{"compound": "CoFe7B4", "space_group": "Amm2", "system": "at 12 GPa", "method": "PBEsol", "magnetic moment [μ_B/atom]": 0.92}
{"compound": "ZrRuCoGe", "space_group": "P42/mmc", "method": "PBEsol", "magnetic moment [μ_B/atom]": 0.24}
{"compound": "Sr₃MgFe₂O₉", "space_group": "P3̄m1", "system": "-4.5% isotropic strain within the (0001) plane", "method": "PBEsol", "magnetic moment [μ_B/atom]": 0.00}
{"compound": "CuCoCl₃Br", "space_group": "P1", "method": "HSE06", "remark": "doubtful", "magnetic moment [μ_B/atom]": 0.00}
{"compound": "KCu₃V₄O₁₂", "space_group": "R3̄", "method": "r2SCAN", "magnetic moment [μ_B/atom]": 0.15}
{"compound": "Ta₄V₅", "space_group": "P3̄m1", "system": "in the Ta₄Nb₅ lattice", "method": "PBEsol", "magnetic moment [μ_B/atom]": 0.00}
{"compound": "Sc2CrCu9", "space_group": "P4/mmm", "system": "on the lattice of Sc2CrNi9", "method": "mBEEF", "magnetic moment [μ_B/atom]": 0.38}
{"compound": "UNi₄In", "space_group": "F4̄3m", "method": "PBEsol+U", "magnetic moment [μ_B/atom]": 0.04}
{"compound": "ScCo2Sn", "space_group": "P4/mmm", "system": "P4/mmm order with 67% unlike pairs", "method": "PBEsol", "magnetic moment [μ_B/atom]": 0.20, "expt.": "ScCo2Sn (Fm-3m): saturation moment per atom 0.255 μB (at 4.2 or 5 K)"}
{"compound": "CsCrS₂O₈", "space_group": "P3̄", "method": "WC", "magnetic moment [μ_B/atom]": 0.25, "expt.": "saturation moment per atom 0.25 μB (powder, 1.8 K, magnetisation against field)"}
{"compound": "MnPd₂Ni", "space_group": "P4/mmm", "method": "PBEsol", "remark": "not the ground state", "magnetic moment [μ_B/atom]": 1.26}
{"compound": "RhCo₃Ag₃Au", "space_group": "P4̄m2", "system": "in the RhCo₃Ag₃Cu lattice", "method": "PBEsol", "magnetic moment [μ_B/atom]": 0.75}
{"compound": "CoCu6", "space_group": "Fmmm", "method": "r2SCAN", "magnetic moment [μ_B/atom]": 0.26}
{"compound": "TaVPt₄Ni₂", "space_group": "C222", "method": "r2SCAN", "magnetic moment [μ_B/atom]": 0.11}
{"compound": "Fe₂NiAl₂B₂", "space_group": "Cmmm", "method": "r2SCAN", "magnetic moment [μ_B/atom]": 0.44}
{"compound": "Cs₂NpCl₆", "space_group": "Fm3̄m", "method": "r2SCAN", "magnetic moment [μ_B/atom]": 0.33}